DFT results

When Hf3Si3N8 [R3] is calculated with PET-OMAD-S (machine-learned potential), the volume is 11.6 Å³ per atom.

We ran PET-OMat-S (machine-learned potential) on TiMoRe2 [Fm-3m, no. 225] and found that its volume is 15.3 Å³ per atom.

Experimentally, Ti (P63/mmc) has a volume of 17.66 Å³/atom (diffraction). We ran r2SCAN meta-GGA on alpha-Ti [P63/mmc] and found that its volume is 17.3 Å³ per atom.

As measured, unstrained BaTiO3 (P4mm) has a volume of 12.86 Å³/atom (diffraction). When tetragonal perovskite BaTiO3 (under biaxial strain of -0.5% in the (100) plane) is calculated with MACE-MPA-0 (machine-learned potential), the volume is 13.4 Å³ per atom.

When InGaTe2 [R-3m, no. 166] is calculated with DFT (PBEsol), the volume is 26.8 Å³ per atom.

We ran CHGNet 0.3.0 (machine-learned potential) on Li2SbNbO6 [R-3] and found that its volume is 11.0 Å³ per atom.

When InB5N5P [Amm2] is calculated with PBE+D3(BJ), the volume is 11.0 Å³ per atom.

When AgCuNiSn [F-43m, no. 216] is calculated with r2SCAN meta-GGA, the volume is 15.1 Å³ per atom.